GeH3Cl [No. 36] by r²SCAN+D4 => formation energy -0.2 eV/atom
K3AgF4 [No. 221] by r2SCAN => formation energy -2.5 eV/atom
CaGa2P2 [No. 166] by PBE => formation energy -0.7 eV/atom
SnPO3F [No. 9] by PBEsol => formation energy -2.1 eV/atom
SrPd2As2 [No. 139] by PBEsol => formation energy -0.8 eV/atom
Zr2TiZn3 [No. 166] by r2SCAN => formation energy -0.2 eV/atom
MgAu2Al [Fm-3m] by r2SCAN => formation energy -0.5 eV/atom
B20 NiSi [P213] by r2SCAN => formation energy -0.4 eV/atom [experiment: NiSi (Pnma): formation enthalpy -85.772 kJ/mol]
ThPt2 [No. 139] by r2SCAN => formation energy -1.3 eV/atom
Ti2Si2SbTe [No. 99] by r2SCAN => formation energy -0.5 eV/atom
MgTa3H4 [P2/m] by r2SCAN => formation energy -0.1 eV/atom
AgAlO2 [Pna21] by r2SCAN => formation energy -2.1 eV/atom
K2S3 [No. 36] by r²SCAN+rVV10 => formation energy -1.0 eV/atom [experiment: formation enthalpy -467.3 kJ/mol (powder, 298.15 K, National Bureau of Standards selected value from evaluated thermochemical measurements)]
Na2PbCl6 [No. 149] by r²SCAN+rVV10 => formation energy -1.5 eV/atom
Al3Ge5Si2As2 [No. 25] by r2SCAN => formation energy -0.2 eV/atom
CaSn [No. 65] by PBEsol => formation energy -0.7 eV/atom [experiment: CaSn (Cmcm): formation enthalpy -38 kcal/mol, or -0.824 eV/atom (298 K)]
CsCuTeO3 [P21/m] by r2SCAN => formation energy -1.2 eV/atom
LiCoAl5 [No. 123] by r2SCAN => formation energy -0.2 eV/atom
Hg4SiSe6 [No. 9] by r²SCAN+rVV10 => formation energy -0.3 eV/atom
AgSH [R3m] by r²SCAN+rVV10 => formation energy -0.1 eV/atom
Rb2Cu2ZrS4 [No. 12] by HSE06 => formation energy -1.2 eV/atom
YSnSbO6 [No. 14] by HSE06 => formation energy -2.2 eV/atom
Cu2ZnSiSe4 [No. 25] by r²SCAN+rVV10 => formation energy -0.4 eV/atom
Hf2O [No. 58] by r2SCAN => formation energy -1.9 eV/atom